With r2SCAN, we obtain for InPd5Fe2 [P4/mmm, tetragonal] a mean atomic volume of 15 Å3/atom.

Calculations on sodium orthoborate [Cmcm, orthorhombic] with r2SCAN yield a mean atomic volume of 12 Å3/atom. Experiment gives Na3BO3 (P21/c) a volume of 12.18 Å³/atom (diffraction).

With HSE06, we obtain for Bi2LaO4Br [P4/mmm, tetragonal] a calculated minimum direct energy gap of 2.87 eV.

Calculations on TlAu(SeO4)2 [C2/m] with r2SCAN yield a pressure coefficient of the mean refractive index of 47.28 10⁻³ per GPa, a highest photoelastic stress coefficient of 42 per TPa, a maximum M2 (longitudinal acoustic mode) of 154.29 10⁻¹⁵ s³/kg and a highest value of the Brillouin figure n⁷p²/(ρv) of 1117.3 10⁻⁹ m² s/kg.

With r2SCAN, we obtain for Bi2TlRbS4 [R-3m, rhombohedral] a calculated minimum direct energy gap of 1.06 eV.

With r²SCAN+D4, we obtain for CdBi3O5I [P21, monoclinic] a ΔEf of -1.2 eV per atom.

Calculations on K2O2 [Cmce] with a calculation of effective masses (r²SCAN on HSE06's structure, without spin-orbit coupling) yield a mh* along the lightest direction of 6.25 m₀, a hole effective mass in the heaviest direction of 11.62 m₀, a splitting between the top two valence bands at the VBM of 0.03 eV, a minimum energy separation to the next conduction band for states near the CBM of 1.06 eV and a closest approach in energy of the top valence band to the next lower band around the VBM of 0.00 eV.

With r2SCAN, we obtain for CdHSCl [Pmn21] a mean atomic volume of 20 Å3/atom.

Calculations on half-Heusler titanium cobalt antimonide [F-43m, cubic] (temperature: 300) with Boltzmann equation in PET-MAD (on a structure that the potential relaxed and DFT didn't) yield an average lattice thermal conductivity at 300 K from the Boltzmann transport equation with a machine-learned potential of 25.40 W/(m K), a lattice thermal conductivity (LTC) along the highest-LTC direction, MLFF-based BTE, 300 K of 25.40 W/(m K), a lattice thermal conductivity along the least conductive direction at 300 K (BTE, machine-learned potential) of 25.4 W/(m K), a ratio of maximum to minimum directional lattice thermal conductivity at 300 K from the Boltzmann transport equation with a machine learning interatomic potential of 1.00, an isotropic average of κl at 300 K in the absence of isotopic disorder (MLFF-based Boltzmann transport calculation) of 26.00 W/(m K) and a mean ratio of phonon linewidth to phonon frequency at 300 K from the Boltzmann equation with MLIP force constants of 0.4 %. In the lab, it shows a thermal conductivity of 24 W/(m K) (half-Heusler, 298 K).

With r2SCAN, we obtain for MgBe2AlN3 [P63mc] a mass density of 3.14 g/cm3, an energy above the lowest-energy combination of other phases of 44 meV/atom and an atomisation energy per atom of 5.18 eV per atom.

With r²SCAN+rVV10, we obtain for PtRhLi2 [P-6m2, hexagonal] a mass density of 9.79 g/cm3, an energy above the lowest-energy combination of other phases of 32 meV/atom, an atomisation energy per atom of 4.15 eV per atom and an electronic DOS g(EF) of 0.47 per eV per atom.

With r²SCAN+rVV10, we obtain for LuNaK2Cl6 [Fm-3m, cubic] a magnetic moment per atom of 0.0 μ_B/atom.